With HSE03, we obtain for sulvanite Cu3NbS4 (space group P-43m) a calculated bandgap energy of 2.46 eV.
With HSE06@PBE, we obtain for monoclinic Au1 Br2 Cl1 Cs1 (space group Cm) (-1% (100) biaxial strain) (remark: doubtful: the step to a band edge, which was taken from another method's bands, may not hold here) a calculated bandgap energy of 0.51 eV.
With PBE0@PBE, we obtain for hexagonal Al1 B1 Ba1 F2 O3 (space group P-62c) a calculated bandgap energy of 9.07 eV. In experiments on it, the optical gap is 7.52 eV (UV absorption edge).
Calculations on a freestanding sheet of ordered GeTe0.5Se0.5 (uniaxial ε = +2% along the shortest lattice translation) with PBE yield a calculated bandgap energy of 0.84 eV.
Calculations on rhombohedral ordered Cd0.5Mg0.5O (space group R-3m) with PW91 yield a calculated bandgap energy of 1.50 eV.
With vdW-DF-C09, we obtain for monoclinic Ag4 Cu1 Pd1 Sn2 (space group Pm) (-1.5% (001) biaxial strain) a calculated bandgap energy of 0.00 eV.
Calculations on rhombohedral Li7 O6 Ta1 (space group R3) (under uniaxial strain of -0.75% in the [1-100] direction) with PBEsol yield a calculated bandgap energy of 4.43 eV.
With PBE, we obtain for W3Re (space group R-3m) a calculated bandgap energy of 0.00 eV. In experiments on W3Re (A15, Pm-3n), the band gap is 0 eV (a metal, no gap).